First-principles data

Crystal & Space group & System & Theory & Remark & Result & experimental value \\
\hline
CuAu-I-type PtMn & - & - & r2SCAN+rVV10 & not the ground state & density of states within about 0.2 eV of the Fermi level 0.233 states/eV per atom; mean Fermi velocity 9.326 10⁵ m/s; spin polarisation near the Fermi level 3.06 %; largest spin moment on one atom 4.101 μB & ordered moment = 4.3 μB (for Mn, at room temperature) \\
TiSnS$_{2}$Se$_{2}$ & - & 2D slab, lattice fixed to that of TiReS$_{2}$Se$_{2}$ & PBEsol & - & density of states within about 0.2 eV of the Fermi level 0.487 states/eV per atom & - \\
Au-Ni-Sn compound AuNiSn$_{2}$ & P$\bar{6}$m2 & (0001) in-plane biaxial strain of -3.6%, no out-of-plane cell relaxation & LDA & - & density of states within about 0.2 eV of the Fermi level 0.362 states/eV per atom & - \\
WSnS$_{3}$Se & P3m1 & -1% isotropic strain within the (0001) plane & r2SCAN+rVV10 & - & density of states within about 0.2 eV of the Fermi level 0.252 states/eV per atom & - \\
Mo$_{2}$O$_{3}$S$_{3}$ & C2/m & - & PBE & doubtful: the average over energy may be far from the value at the Fermi level itself, and can even change the other way & density of states within about 0.2 eV of the Fermi level 0.344 states/eV per atom & - \\
GeHgNd2O6 & P4/mmm & - & PBEsol & - & density of states within about 0.2 eV of the Fermi level 1.239 states/eV per atom; spin polarisation near the Fermi level 97.21 %; largest spin moment on one atom 3.153 μB & - \\
silicon carbide & Pmma & - & PW91 & - & density of states within about 0.2 eV of the Fermi level 0.238 states/eV per atom; mean Fermi velocity 7.439 10⁵ m/s & - \\
In$_{2}$NAs & P3m1 & +1% isotropic strain within the (0001) plane & r2SCAN & - & density of states within about 0.2 eV of the Fermi level 0.159 states/eV per atom; mean Fermi velocity 3.708 10⁵ m/s & - \\
Ti-Co-Al compound Ti$_{2}$CoAl$_{3}$ & P4mm & - & r2SCAN & - & density of states within about 0.2 eV of the Fermi level 0.756 states/eV per atom & - \\
W-Mo compound W$_{2}$Mo$_{5}$ & C2/m & -0.5% strain applied along the [001] axis & WC & - & density of states within about 0.2 eV of the Fermi level 0.570 states/eV per atom; energy relative to the unstrained cell 0.410 meV/atom; uniaxial stress, positive in tension -1.712 GPa & - \\
lead tantalum tin oxide (Pb$_{2}$TaSnO$_{6}$) & P4/mmm & lattice fixed to that of Ca$_{2}$TaSnO$_{6}$ & r2SCAN & - & density of states within about 0.2 eV of the Fermi level 0.434 states/eV per atom & - \\
Fe-Pt-Ni compound Fe$_{3}$PtNi$_{3}$ & R3m & -2.4% isotropic strain within the (0001) plane & LDA & - & density of states within about 0.2 eV of the Fermi level 0.921 states/eV per atom; spin polarisation near the Fermi level -57.50 %; largest spin moment on one atom 2.666 μB & - \\
CeLaRu4 & F-43m & at 16 GPa & MS2 & doubtful & density of states within about 0.2 eV of the Fermi level 0.805 states/eV per atom & - \\
V$_{3}$As$_{2}$Se$_{3}$ & P$\bar{6}$2m & +4.5% shear deformation between [0001] and [1$\bar{1}$00] & PBEsol & not the ground state & density of states within about 0.2 eV of the Fermi level 0.773 states/eV per atom; spin polarisation near the Fermi level 40.44 %; largest spin moment on one atom 0.966 μB; energy relative to the unstrained cell 1.941 meV/atom; shear stress 0.860 GPa & - \\
Pt-Ga-Pb compound Pt$_{6}$GaPb & P4/mmm & (100) in-plane biaxial strain of +1.5%, no out-of-plane cell relaxation & PBE & - & density of states within about 0.2 eV of the Fermi level 0.554 states/eV per atom; energy relative to the unstrained cell 8.657 meV/atom; mean in-plane stress, positive in tension 5.376 GPa & - \\
Au-Cu-Sn compound Au$_{3}$Cu$_{3}$Sn$_{2}$ & P$\bar{6}$m2 & -1% isotropic strain within the (0001) plane & revPBE+SOC & - & density of states within about 0.2 eV of the Fermi level 0.273 states/eV per atom & - \\
Nb2S3Se & P3m1 & +1% biaxial strain in the (0001) plane & GFN1-xTB (tight binding) & - & density of states within about 0.2 eV of the Fermi level 1.520 states/eV per atom; energy relative to the unstrained cell 1.454 meV/atom; mean in-plane stress, positive in tension 1.145 GPa & - \\
CsCl-type SiRu & - & pressurized to 3 GPa & LAK & - & density of states within about 0.2 eV of the Fermi level 0.118 states/eV per atom & - \\
niobium vanadium nitride (Nb$_{4}$VN$_{5}$) & P$\bar{6}$m2 & (0001) in-plane biaxial strain of +2%, no out-of-plane cell relaxation & PBEsol & - & density of states within about 0.2 eV of the Fermi level 0.157 states/eV per atom; energy relative to the unstrained cell 19.31 meV/atom; mean in-plane stress, positive in tension 14.82 GPa & - \\
Cu2NF & P-4m2 & -2.4% biaxial strain in the (001) plane, other dimensions held & PBEsol+D3 & - & density of states within about 0.2 eV of the Fermi level 0.319 states/eV per atom; mean Fermi velocity 3.556 10⁵ m/s & - \\
InGaNAs & R3m & +2% strain applied along the [0001] axis & PBEsol & - & density of states within about 0.2 eV of the Fermi level 0.125 states/eV per atom & - \\
iridium platinum palladium silicide (IrPtPd$_{2}$Si$_{4}$) & Pm & - & WC & - & density of states within about 0.2 eV of the Fermi level 0.236 states/eV per atom & - \\
Ti-Mo-Al compound Ti$_{3}$Mo$_{3}$Al$_{4}$ & Amm2 & +2.25% shear deformation between [001] and [100] & LDA & - & density of states within about 0.2 eV of the Fermi level 0.428 states/eV per atom; energy relative to the unstrained cell 3.125 meV/atom; shear stress 2.965 GPa & - \\
Rh-Ir-Al compound RhIrAl$_{2}$ & P4/mmm & - & r2SCAN & - & density of states within about 0.2 eV of the Fermi level 0.242 states/eV per atom; mean Fermi velocity 4.762 10⁵ m/s & - \\